Task: estimate the r2SCAN+U result for cubic UO2.
Answer: formation energy -3.68 eV atom⁻¹
In the lab, it shows a formation enthalpy of -1085 kJ/mol (298 K).

Q: What does HSEsol give for NaCaB5O6(OH)6·5H2O (P-1, no. 2)?
A: The lattice parameter a is 6.549 Å, the lattice parameter b is 8.650 Å, the lattice constant c is 12.648 Å, the α is 104.95 °, the beta is 90.53 ° and the interaxial angle gamma is 108.64 °.

Q: What does r²SCAN give for Heusler Rh2MnGe?
A: The V/N is 13.8 Å³/atom.

Task: estimate the vdW-DF-cx result for defect chalcopyrite ZnGa2Se4.
Answer: V/N 23.7 Å³/atom

Q: What does an optimally tuned hybrid with spin-orbit coupling give for vacancy-ordered double perovskite Rb2TeBr6 (after r2SCAN+rVV10 structural relaxation)?
A: The calculated minimum direct energy gap is 3.49 eV.

Task: estimate the PBE+U result for BaNiF4 (Cmc21, no. 36).
Answer: ε∞ 2.50

Task: estimate the PBEsol result for B2 NiAl (Pm-3m, no. 221).
Answer: V/N 11.7 Å³/atom
Experimentally, it has a volume of 11.96 Å³/atom (diffraction).

Task: estimate the optB88-vdW result for B2 LaAg.
Answer: rigidity modulus μ of the isotropic aggregate 15.6 GPa, E (polycrystalline average) 42.7 GPa, polycrystalline Poisson's ratio ν 0.371, c11 67.1 GPa, c12 49.1 GPa and c13 49.1 GPa
Experimentally, it has a C11 of 60.3 GPa (270 K, elastic constant measurement) and a C12 of 43.2 GPa (270 K, elastic constant measurement).

Q: What does HSEsol give for beta-MnS?
A: The formation energy is -1.21 eV atom⁻¹.
In experiments on it, the formation enthalpy is -47.6 kcal/mol (β, sphalerite, 298 K).

Q: What does vdW-DF3-opt2 give for La2Zr2O7 (Fd-3m)?
A: The calculated minimum direct energy gap is 3.93 eV.

Q: What does r2SCANh give for rock-salt VN (Fm-3m, no. 225)?
A: The rigidity modulus μ of the isotropic aggregate is 180 GPa, the E (polycrystalline average) is 442 GPa and the polycrystalline Poisson's ratio ν is 0.227.
In experiments on VN (Fm-3m), the shear modulus is 159 GPa (isotropic average) and the Young's modulus is 357 GPa (NaCl type). In experiments on VN (Fm-3m), the Poisson's ratio is 0.256 (film, VRH average of measured elastic constants).

Q: What does r2SCAN+D4 give for RbCu2VS4 (Ama2, no. 40)?
A: The V/N is 22.4 Å³/atom.
In experiments on it, the volume is 22.71 Å³/atom (293 K, diffraction).